Computed values

GGA-PBEsol predicts that tetragonal lead ferrotantalate (space group P4/mmm) (biaxially strained by -2.4% in the (110) plane) (remark: not the ground state; doubtful) has a volume per atom of 12 Å³/atom.
BLYP gives cubic Sn2Ir (space group Fm-3m) (biaxially strained by -0.8% in the (001) plane) a volume per atom of 24 Å³/atom. Experiment gives unstrained Sn2Ir (Fm-3m) a volume of 21.22 Å³/atom (diffraction).
GGA-PBEsol gives hexagonal BiLiSr (space group P-6m2) a volume per atom of 29 Å³/atom.
HSE predicts that monoclinic ZrCdSi2O7 (space group C2) has an average of the 4 shortest interatomic distances from the Cd site of 2.246 Å.
HSE gives tetragonal RuGe2 (space group P4/mmm) a calculated energy band gap of 0.0 eV.
HSE gives orthorhombic TaSrNO2 (space group Ima2) (under biaxial strain of -4.5% in the (001) plane, other dimensions fixed) a nearest-neighbor distance averaged over all atoms of 2.038 Å, a minimum first-shell distance around Sr of 2.434 Å and a maximum first-shell bond length around strontium of 3.092 Å.
MACE-MPA-0 (machine-learned potential) predicts that Ti4NbN4 (space group I4/m) has a C44 of 122.8 GPa, a Poisson's ratio νH in the Hill approximation of 0.260, a vL (polycrystal) of 8.598 km/s, a transverse sound velocity vt of the polycrystalline aggregate of 4.896 km/s and a Debye temperature ΘD from the average sound velocity of 732.8 K.
r²SCAN predicts that orthorhombic Tl5Ir2Ba (space group Immm) (at a pressure of 4.5 GPa) has a unit-cell edge length a of 4.318 Å, a unit-cell edge length b of 7.939 Å, a lattice constant c of 11.41 Å, a density ρ of 13.11 g/cm^3, a nearest-neighbor distance averaged over all atoms of 2.780 Å and a minimum first-shell distance around Ir of 2.615 Å.
HSE predicts that LiIn3As2S2 (space group P-4m2) has a calculated direct gap Eg,dir of 1.262 eV.
vdW-DF-cx gives monoclinic Pt3CrS8 (space group C2/m) a DOS within ~0.4 eV of EF of 0.272 states/eV per atom, a DOS spin polarization near EF of 29.69 % and a maximum local spin moment of 2.593 μ_B.
SCAN0 gives monoclinic HgZnCu4Ge2S2Se6 (space group Cm) (biaxially strained by +1.5% in the (001) plane) a calculated energy band gap of 1.5 eV.
PET-OMat-S (machine-learned potential) gives orthorhombic TiTaHf2O8 (space group C222) a G_Hill of 43.58 GPa, an E_VRH of 120.5 GPa, a Poisson's ratio νH in the Hill approximation of 0.383, a vL (polycrystal) of 5.586 km/s, a transverse sound velocity vt of the polycrystalline aggregate of 2.437 km/s and a Debye temperature ΘD from the average sound velocity of 344.4 K.
MS0 predicts that a 2D form of Sn3TiSe8 (uniaxially strained in-plane by +1.5%, normal to a shortest lattice vector, remaining dimensions unchanged) has a VBM depth below vacuum of 6.0 eV.
WC predicts that GaAlNSb (space group Pmc21) has a DOS within ~0.2 eV of EF of 0.210 states/eV per atom.
HSEsol predicts that orthorhombic InTa7 (space group Cmmm) (at a pressure of 9 GPa) has a DOS within ~0.2 eV of EF of 0.566 states/eV per atom.
HSE predicts that rhombohedral caesium hexafluoroosmate(V) (space group R-3m) (-0.5% [1-100] uniaxial strain) has a volume per atom of 20 Å³/atom.